r2SCANh predicts that MgCdSe₂ (Pmc2₁, No. 26) has an atomic volume of 27.4 Å³ per atom.
HSE06 predicts that Sr₂CrVO₆ (Fm-3m, No. 225) has an atomic volume of 11.2 Å³ per atom.
r2SCAN+rVV10 predicts that RbHgBr₃ (P4/mmm, No. 123) has an atomic volume of 31.8 Å³ per atom.
r²SCAN predicts that K₂BaCd₃ (P6₃/mmc, No. 194) has an atomic volume of 38.6 Å³ per atom.
r2SCAN+rVV10 gives Mg₂V₃O₆ (C2/m, No. 12) an atomic volume of 9.9 Å³ per atom.
r²SCAN predicts that RbRhF₄ (C2/c, No. 15) has an atomic volume of 15.0 Å³ per atom.
r2SCAN+rVV10 predicts that BiXeBr3 (I4132) has an atomic volume of 39.3 Å³ per atom.
r2SCAN+rVV10 gives CaFeSbBr7 (P-1) an atomic volume of 31.6 Å³ per atom.
r²SCAN predicts that ScTiNi₂Sn₂ (R3m, No. 160) has an atomic volume of 18.2 Å³ per atom.
r²SCAN predicts that CaMgAg (Pnma) has an atomic volume of 24.8 Å³ per atom.
r2SCAN+D4 predicts that C₅H₄O₂S₂ (P-1, No. 2) has an atomic volume of 12.3 Å³ per atom.
PBE gives YHBr₂ (P6₃/mmc, No. 194) an atomic volume of 25.7 Å³ per atom.
r2SCAN+rVV10 gives Cs₄CoS₂I₂ (Immm, No. 71) an atomic volume of 40.6 Å³ per atom.
r2SCAN+U+rVV10 predicts that NiFeBr₄ (P2₁, No. 4) has an atomic volume of 24.6 Å³ per atom.
PBE predicts that ZrBrCl (Pnma, No. 62) has an atomic volume of 28.2 Å³ per atom.
r²SCAN gives La₂H₃Se (P-3m1, No. 164) an atomic volume of 16.7 Å³ per atom.
In experiments on Mg2SiO4 (Pnma), the volume is 10.37 Å³/atom (diffraction). r²SCAN predicts that dimagnesium silicate (Fddd, No. 70) has an atomic volume of 10.4 Å³ per atom.
r2SCAN+rVV10 gives Cs₂HgSnTe₄ (I-42m, No. 121) an atomic volume of 38.8 Å³ per atom.
r²SCAN predicts that Pd₂Tl₂Pb₁₃ (I4/m, No. 87) has an atomic volume of 29.1 Å³ per atom.
r2SCAN+rVV10 gives indium trihydroxide (Cc, No. 9) an atomic volume of 8.6 Å³ per atom.
PBE predicts that EuRe4B4 (P42212) has an atomic volume of 13.1 Å³ per atom.
PBE predicts that TiNb (Fd-3m) has an atomic volume of 17.7 Å³ per atom.
r2SCAN+rVV10 predicts that KCuAu₄S₃ (Ibam, No. 72) has an atomic volume of 22.0 Å³ per atom.
r²SCAN gives HfRhPd₂ (P4/mmm, No. 123) an atomic volume of 15.5 Å³ per atom.